Simulation summary

Compound  Space group  System  Theory  Remark  Result  measured
rock salt ZnSe  -  -  TPSS  doubtful: it includes the strain energy of another functional's geometry  energy relative to the zinc blende structure 244.8 meV/atom  -
Pt  Fm-3m  -  DFT (PBEsol)  -  elastic Debye temperature 236.7 K  Debye temperature = 240 K (fcc)
Ba3Al3SiGe2H3  R3  -  PET-OMAD-S (machine-learned potential)  -  volume 21 Å³ per atom  -
AlScYN3  P3m1  -  LAK  -  computed band gap 1.0 eV  -
3C-SiC  F-43m  +1.8% shear strain between [001] and [110]  DFT (PBEsol)  doubtful  mean electron effective mass 0.29 electron masses  unstrained SiC (3C, F-43m): electron mass = 0.32 m_e (conductivity)
Zn2MgTe3  I-4m2  -  DFT (PBEsol)  -  volume 30 Å³ per atom  -
CuAu-ordered AlGaN2  -  -  BLYP  -  hole mass (harmonic mean over directions) 0.566 m_e  -
tetragonal PtS  -  -  DFT (PBEsol)  -  volume 18 Å³ per atom  volume = 18.36 Å³/atom (diffraction)